{"compound": "rhombohedral Zn₅S₃Se₂(112̄0) slab", "space_group": "R3m, #160", "system": "7.6 Å film", "method": "PBE", "computed energy gap [eV]": 2.5}
{"compound": "orthorhombic AgAu(010) slab", "space_group": "Pmmn, #59", "system": "12.1 Å film", "method": "EAM (force field)", "surface energy per unit area [J/m²]": 1.0}
{"compound": "BiKS₂", "system": "slab model of the (112̄0) surface, about 10 Å thick, with Na for the outermost K", "method": "PBEsol", "E_vac − E_CBM [eV]": 3.7}
{"compound": "AsI3", "space_group": "R-3", "measured": "volume 40.19 Å³/atom (diffraction)", "method": "LDA", "atomic volume [A^3/atom]": 34}
{"compound": "alpha-NaS", "space_group": "P-62m", "system": "(10-10) surface, 17.7 Å film", "method": "PBE", "IP [eV]": 3.8}
{"compound": "orthorhombic Ga₂PSb(110) slab", "space_group": "Pmn2₁, #31", "system": "10.7 Å film", "method": "HSE03", "E_vac − E_CBM [eV]": 3.8}
{"compound": "cubic CsI(001) slab", "space_group": "Fm3̄m, #225", "system": "15.6 Å film", "measured": "bulk CsI (Pm-3m): band gap 6.4 eV (host lattice of activated phosphor)", "method": "LDA", "computed energy gap [eV]": 3.8}
{"compound": "tetragonal Na₂BrF(110) slab", "space_group": "P4/mmm, #123", "system": "11.2 Å film", "method": "PBE", "average nearest-neighbour interatomic distance [Å]": 2.536, "geometric slab thickness excluding atomic radii [Å]": 9.006, "minimum nearest-neighbour distance [Å]": 2.248}
{"compound": "orthorhombic Ti₂La₂O₇", "space_group": "Cmc2₁, #36", "system": "vanadium substituting for Ti (site 2 of 2), 1 in 8", "method": "r²SCAN+D3(BJ)-ATM", "remark": "doubtful: it includes the strain energy of another functional's geometry", "energy of substitution [eV]": 2.1}
{"compound": "SnP", "space_group": "I4mm", "system": "(110) surface, 13.5 Å film", "method": "LDA", "E_vac − EF [eV]": 4.5}
{"compound": "hexagonal MoWSe₂Te₂", "space_group": "P6̄m2, #187", "system": "Sb_Se, 25% Sb", "method": "LDA", "remark": "doubtful", "total spin moment ms of the cell [Bohr magnetons]": 0.109, "maximum spin magnetic moment on a single atom [Bohr magnetons]": 0.067}
{"compound": "body-centered tetragonal In", "system": "Cd_In, 1 in 27", "method": "PET-OMat-S (machine-learned potential)", "energy of substitution [eV]": 0.0}
{"compound": "monoclinic Cd₂Zn₂S₂SeTe", "space_group": "Pm, #6", "method": "r²SCAN", "atomic volume [A^3/atom]": 25}
{"compound": "orthorhombic Ga₂In₃As₄Sb(100) slab", "space_group": "Imm2, #44", "system": "4.2 Å film", "method": "PBEsol", "E_vac − E_CBM [eV]": 4.0}
{"compound": "Cd₂SrP₂", "system": "slab model of the (0001) surface, about 15 Å thick (on the ordered crystal's own axes)", "method": "HSE06@PBE", "computed lowest direct bandgap [eV]": 1.382}
{"compound": "rhombohedral AlGaO₃(101̄1) slab", "space_group": "R3̄, #148", "system": "8.1 Å film", "method": "LDA", "E_vac − E_CBM [eV]": 5.0}
{"compound": "Al₂MnO₄ spinel", "system": "neutral V_Al, 28-atom cell, from the pure elements", "method": "SCAN", "remark": "doubtful: it includes the strain energy of another functional's geometry", "defect formation enthalpy ΔHf [eV]": 8.3}
{"compound": "monoclinic Al₂Ga₂InAs₂P₃", "space_group": "Cm, #8", "method": "PBE+D3", "remark": "doubtful: it includes the strain energy of another functional's geometry", "ΔH_mix relative to InGa₂Al₂As₅ (Cm) and InGa₂Al₂P₅ (Cm) [meV/atom]": 2.240}
{"compound": "NiAs-type NiTe", "space_group": "P63/mmc", "system": "(10-10) surface, 3.4 Å film", "method": "LDA", "density of states within about 0.2 eV of the Fermi energy [states/eV per atom]": 0.677}
{"compound": "tetragonal CuZrSiAs", "space_group": "P4/nmm, #129", "method": "PBEsol", "atomic volume [A^3/atom]": 16}
{"compound": "trigonal NbSiC₂", "space_group": "P3m1, #156", "system": "Ta_Nb (site 2 of 2), 1 in 8", "method": "PBE", "density of states within about 0.4 eV of the Fermi energy [states/eV per atom]": 0.284}
{"compound": "orthorhombic tridymite (SiO₂)", "space_group": "C222₁, #20", "measured": "a = 5.034, b = 8.755, c = 8.212 Å (diffraction, on the paper's own axes), density 2.26 g/cm³ (α-tridymite)", "method": "PBEsol", "a-axis lattice constant [Å]": 5.001, "cell parameter along the b axis [Å]": 8.877, "unit cell dimension c [Å]": 8.315, "calculated density [g cm⁻³]": 2.162, "average nearest-neighbour interatomic distance [Å]": 1.615, "minimum nearest-neighbour distance [Å]": 1.610}
{"compound": "orthorhombic AlGaSb₂", "space_group": "Pmc2₁, #26", "method": "SevenNet-l3i5 (machine-learned potential)", "atomic volume [A^3/atom]": 30}
{"compound": "FeB-type ZrSi(010) slab", "system": "7.5 Å film", "method": "PET-OMAD-S (machine-learned potential)", "surface energy per unit area [J/m²]": 2.0}